crystal & space group & case & experiment & method & remark & result \\
\hline
Pb2HfNbO6 & P4/mmm & -1% uniaxial strain along [001] & - & DFT-PBEsol & - & volume 14 Å^3/atom \\
Mn2PtNi & Pmmm & +1.5% biaxial strain in the (001) plane, other dimensions held & - & DFT (LDA) & doubtful & density of electronic states g(E) within roughly 0.2 eV on either side of the Fermi level 1.350 states/eV per atom; mean Fermi velocity ⟨vF⟩ 2.110 10⁵ m/s; elastic strain energy 10.14 meV per atom; mean biaxial stress (tension positive) 9.410 GPa \\
rock salt barium monoselenide & Fm-3m & - & band gap = 3.58 eV & DFT-PBE & - & calculated energy gap 2.0 eV \\
InAlO3 & R-3c & - & - & DFT-PBEsol & - & c13 95.46 GPa; c33 304.4 GPa; c44 93.05 GPa; isotropic Poisson ratio (VRH) 0.328; speed of sound (longitudinal, polycrystalline) 6.867 km s⁻¹; vt (polycrystal) 3.474 km s⁻¹ \\
HfWO5 & Pmc2_1 & on the lattice of TiWO5 & - & revTPSS & - & electron effective mass 0.97 m₀ \\
antiperovskite La3AlN & Pm-3m & - & - & PET-MAD-S 1.6 (machine-learned potential) & - & polycrystalline shear modulus in the Voigt-Reuss-Hill approximation 43.90 GPa; E_VRH 107.5 GPa; c11 126.4 GPa; c12 34.21 GPa; c44 42.49 GPa; isotropic Poisson ratio (VRH) 0.224 \\
MoP & P63/mmc & +3% biaxial strain in the (10-10) plane, other dimensions held & - & DFT-PBEsol & - & average nearest-neighbor distance 2.478 Å; minimum distance from Mo to its nearest neighbors 2.473 Å; maximum first-shell bond length around molybdenum 2.506 Å \\
MgCoO2 & Pmmm & -2% biaxial strain in the (100) plane & - & DFT (LDA) & - & volume 9 Å^3/atom \\
ordered HfS0.5Se1.5 & P3m1 & - & - & rVV10 & doubtful: it includes the strain energy of another functional's geometry & formation energy per atom -1.4 eV/atom \\
rutile vanadium(IV) oxide & - & - & - & DFT (LDA) & - & magnetic moment per atom 0.3 μB/atom \\
Ba3HfTi2O9 & P4/mmm & - & - & DFT-PBEsol & doubtful & directionally averaged hole effective mass (harmonic mean) 1.100 m₀ \\
MnOF & Pnma & - & - & LDA+U & - & magnetic moment per atom 1.3 μB/atom \\
GaP (gallium monophosphide) & R-3m & +2% biaxial strain in the (11-20) plane & - & r²SCAN+D4 & - & elastic strain energy 9.565 meV per atom; mean biaxial stress (tension positive) 3.704 GPa \\
K3Cu2NiF9 & P4/mmm & - & - & DFT-r2SCAN & - & largest local magnetic moment (spin contribution) 1.770 μB \\
BaI2 (barium diiodide) & R-3m & - & - & optB88-vdW & without LO-TO splitting & highest optical phonon frequency at Γ 114 1/cm \\
CoSb (cobalt monoantimonide) & P6_3/mmc & on the lattice of CoAs & - & AM05 & - & density of electronic states g(E) within roughly 0.2 eV on either side of the Fermi level 0.463 states/eV per atom; mean Fermi velocity ⟨vF⟩ 6.474 10⁵ m/s; largest local magnetic moment (spin contribution) 0.000 μB \\